According to HSE, Ba2SbBr (R-3m) has a calculated band-gap energy of 1.46 eV. At the HSE level, vacancy-ordered double perovskite Cs2TiBr6 shows a calculated band-gap energy of 2.71 eV. When Cs2TiBr6 (Fm-3m) is measured, the band gap is 1.82 eV. According to r²SCAN, hexagonal Mn5Si3 (P63/mcm) has a calculated band-gap energy of 0.00 eV. Experiment gives it a band gap of 0 eV (metallic, no gap). According to DD-r²SCANH with spin-orbit coupling, ScInS2 (R-3m) has a calculated band-gap energy of 0.97 eV. At the HSE level, tetragonal AgGaS2 shows a calculated band-gap energy of 2.29 eV. Experimentally, it has a band gap of 2.7 eV (chalcopyrite, 298 K). At the evGW0 level, Ag2MgI4 (I-42m) shows a calculated band-gap energy of 4.10 eV. At the r²SCAN+rVV10 level, β-KBiSe2 shows a calculated band-gap energy of 1.47 eV. When it is measured, the optical gap is 1.09 eV (at room temperature, by diffuse reflectance, on a powder). According to HSE, vacancy-ordered double perovskite Cs2TiCl6 has a calculated band-gap energy of 3.57 eV. In the lab, Cs2TiCl6 (Fm-3m) shows an optical gap of 2.54 eV (film, optical absorption onset). At the HSE level, AgIn2S3I (Cm) shows a calculated band-gap energy of 1.73 eV. At the HSE level, chalcopyrite AgAlSe2 (I-42d) shows a calculated band-gap energy of 2.31 eV. Measurements on it find a band gap of 2.7 eV (powder, diffuse reflectance). At the HSE level, chalcopyrite AgAlS2 (I-42d) shows a calculated band-gap energy of 3.16 eV. In the lab, AgAlS2 (I-42d) shows a band gap of 3.13 eV (chalcopyrite). At the HSE level, vacancy-ordered double perovskite Cs2HfBr6 shows a calculated band-gap energy of 4.38 eV. At the HSE level, Sr2PBr (R-3m) shows a calculated band-gap energy of 2.22 eV. According to r²SCAN+rVV10, Ca2BiBr (R-3m) has a calculated band-gap energy of 0.94 eV. According to DD-r²SCANH with spin-orbit coupling, YInSe2 (R-3m) has a calculated band-gap energy of 1.40 eV.